| Formula | Space group | Case | Method | Remark | Result | measured |
|---|---|---|---|---|---|---|
| CdN6 | C2 | - | hybrid DFT (HSE06) | - | mean atomic volume 15.6 Å^3/atom | - |
| Co4PtNi | Pmm2 | (110) surface, 8.2 Å film | DFT (r2SCAN) | - | surface energy σ 2.02 J/m2 | - |
| Bi4Ta2O11 | P-1 | substitutional cadmium on the bismuth site (Cd_Bi) (site 3 of 4), substituted fraction x = 1/8 | SCAN | doubtful: it includes the strain energy of another functional's geometry | substitutional energy 0.69 eV | - |
| copper aluminum ditelluride (CuAlTe2) | I-42d | substitutional hafnium on the copper site (Hf_Cu), substituted fraction x = 1/10 | HSE12s | - | M_tot per cell 3 μ_B; largest on-site spin moment 1.198 μ_B | - |
| Bi2GeO5 | Cm | substitutional nitrogen on the oxygen site (N_O) (site 3 of 4), substituted fraction x = 1/20 | HISS | - | calculated largest gap near E_F 1.972 eV; calculated energy separation between the highest filled and lowest empty states 0.535 eV; M_tot per cell 1 μ_B; largest on-site spin moment 0.515 μ_B | Bi2GeO5 (orthorhombic, Cmc21): optical gap = 3.35 eV (powder, nanostructure, from absorption edge near 370 nm, nanosheet microflowers, UV-vis diffuse reflectance) |
| molybdenum (Mo) | - | (001) film, ca. 8 Å thick, outermost molybdenum exchanged for tungsten | vdW-DF3-opt2 | - | work function Φ 4.52 eV | - |
| AuInSb | P3m1 | - | DFT (r2SCAN) | - | DOS near E_F (about ±0.4 eV) 0.492 states/eV per atom | - |
| rhombohedral LaGaO3 | R-3c | - | r2SCAN0 | - | calculated largest gap near E_F 6.726 eV; calculated energy separation between the highest filled and lowest empty states 6.726 eV | LaGaO3 (Pnma): band gap = 4.4 eV |
| KLaGeS4 | P21 | neutral Ge-on-S antisite (site 3 of 4), 28-atom cell, from the pure elements | DFT (LDA) | doubtful: it includes the strain energy of another functional's geometry | defect formation energy 3.87 eV | - |
| Mg8PdAu2 | Immm | (001)-oriented surface, slab thickness = 12.5 Å | DFT (r2SCAN) | - | work function Φ 3.87 eV | - |
| CrFe2Rh | I4/mmm | - | OFR2 | doubtful: it includes the strain energy of another functional's geometry | formation energy 0.03 eV/atom | - |
| Ti5Cu3 | P4/mmm | substitutional magnesium on the titanium site (Mg_Ti) (site 2 of 3), substituted fraction x = 1/20 | DFT (r2SCAN) | - | unit cell dimension a 2.899 Å; c-axis length 14.29 Å; average distance from the impurity site to the 12 nearest atoms 2.839 Å; per-atom volume change ΔV/V_0 0.425 % | - |
| Ti2PtAl3 | Imma | neutral titanium-site vacancy (V_Ti) (next to 10 Al and 2 Ti), 24-atom simulation cell, with respect to the elemental phases | DFT (r2SCAN) | - | defect formation energy 2.60 eV | - |
| Ca2RhGeSn | C2/m | (010)-oriented surface, slab thickness = 8.8 Å | hybrid DFT (HSE06) | - | work function Φ 3.31 eV | - |
| CaPdAlSi2 | I-4m2 | (100) surface, 6.1 Å film | DFT-PBEsol | - | work function Φ 4.24 eV | - |
| SrGa2S4 | Cccm | Na substituting for Sr, 1 in 4 | r2SCAN+D3(BJ) | - | calculated largest gap near E_F 3.103 eV; calculated energy separation between the highest filled and lowest empty states 0.000 eV | undoped SrGa2S4 (orthorhombic, Fddd): band gap = 4.4 eV |
| Hf3TiV2Ta4C10 | Pm | - | MACE-MPA-0 (machine-learned potential) | - | K_0 308 GPa | - |
| ordered In0.5Ga0.5P | P3m1 | (11-20)-oriented surface, slab thickness = 8.0 Å | HSE06@PBE | - | calculated direct band gap 2.439 eV | bulk In0.5Ga0.5P (alloy, F-43m): band gap = 1.9 eV (298 K, direct, random alloy (disordered Ga/In)) |
| Fe6PtNi2 | C2/m | (001)-oriented surface, slab thickness = 10.5 Å | PET-OMat-S (machine-learned potential) | - | surface energy σ 2.42 J/m2 | - |
| MgB2S4 | I4/m | (101)-oriented surface, slab thickness = 12.3 Å | hybrid DFT (HSE06) | - | calculated direct band gap 3.377 eV | - |
| SrNbIr | P4/nmm | substitutional zirconium on the niobium site (Zr_Nb), substituted fraction x = 1/8 | vdW-DF-cx | doubtful: it includes the strain energy of another functional's geometry | substitutional energy -0.74 eV | - |
| Cu2HfP2 | P-3m1 | (10-11)-oriented surface, slab thickness = 8.6 Å | DFT (LDA) | - | calculated bandgap 0.00 eV | - |
| Sc4Pd2AuIn | R-3m | (11-20)-oriented surface, slab thickness = 11.8 Å | hybrid DFT (HSE06) | - | calculated bandgap 0.00 eV | - |
| Y6RuSb2 | P-62m | neutral Y vacancy (11-fold site), 27-atom cell, from the pure elements | hybrid DFT (HSE06) | doubtful: it includes the strain energy of another functional's geometry | defect formation energy 1.67 eV | - |